Computed values

| Crystal | Symmetry | Case | Theory | Remark | Top optical phonon [cm-1] | expt. |
|---|---|---|---|---|---|---|
| rhombohedral InSe | - | +1.5% [1-100]/[0001] shear strain | PET-OMAD-S+D3(BJ) (machine-learned potential) | without LO-TO splitting | 228 | unstrained InSe (gamma (layered), R3m): highest zone-centre phonon 227 cm⁻¹ (Raman) |
| GaZr2P | R-3m, rhombohedral | - | HSE12 | without LO-TO splitting | 380 | - |
| WTa4 | R-3m, rhombohedral | - | AM05 | without LO-TO splitting | 178 | - |
| Sn2Au | Pnnm, orthorhombic | +3% biaxial strain parallel to (010) | PBEsol | without LO-TO splitting | 164 | - |